Simulation summary

GaLaN₂ (Cmcm) by r2SCAN => energy of formation -1.07 eV per atom
AgCrP₂S₆ (R3) by HSE06 => computed least direct gap 2.13 eV [measured: AgCrP2S6 (P2/c): optical gap = 1.32 eV (300 K, absorption onset from transmission and reflection)]
O₆RhScSr₃ (R3̄c) by a fit to the RPA's screening (on r2SCAN's bands) => inverse range of the screening 1.43 Å⁻¹
AgCu₃O₂ (Cmce) by r2SCAN+U => volume 14.2 Å³ per atom
ThMn3CoP12 (R-3) by r2SCAN (remark: the magnetic order is undecided) => net moment 0.12 μB per atom
PtHfTiO6 (P312), (11-22) surface by r2SCAN+U => surface energy 1.51 J/m²
CuGaS₄Zn₂ (I4̄), temperature: 300 by Boltzmann equation in r2SCAN+rVV10 => mean lattice thermal conductivity in r2SCAN with dispersion forces at 300 K 17.5 W/(m K), lattice thermal conductivity in its worst direction at 300 K by the Boltzmann equation in r2SCAN 17.22 W/(m K), ratio of the best direction's lattice thermal conductivity to the worst's at 300 K by the Boltzmann equation in r2SCAN 1.03, mean width of the phonons, as a share of their frequency, at 300 K by the Boltzmann equation in r2SCAN 1.72 %, share of the lattice thermal conductivity that is tunnelling between modes at 300 K by the Boltzmann equation in r2SCAN 0.85 %
Be₂GeN₄Si (P4̄m2), temperature: 300 by r2SCAN => lattice thermal conductivity along c at 300 K by the Boltzmann equation in r2SCAN 52.67 W/(m K)